When unstrained MnPS3 (layered MPS3 structure, C2/m) is measured, the band gap is 2.94 eV (5 K, optical).
Task: estimate the PBE0 result for MnPS₃ [C2/m] (+1.5% [010] uniaxial strain).
Answer: calculated bandgap energy 3.68 eV

Q: What does DFT-r2SCAN give for ZrTi₂N₃ [Immm]?
A: The mean density of states in a window of roughly ±0.2 eV centred on EF is 0.412 states/eV per atom.